Computed values

Br3 Mn1 Rb1 in Pm-3m was studied in r2SCAN, where its largest atomic moment equals 4.44 μB, its magnetisation equals 0.00 T and its lead of parallel spins over the best other order equals -62 meV per magnetic atom. Experimentally, Br3 Mn1 Rb1 (CsNiCl3 type, P63/mmc) has an ordered moment of 3.6 μB (for Mn, extrapolated to 0 K, neutron diffraction).
Mg(OH)2 in P31m was studied in r2SCAN+D3, where its volume equals 8 Å³/atom. In the lab, Mg(OH)2 (P-3m1) shows a volume of 8.15 Å³/atom (diffraction).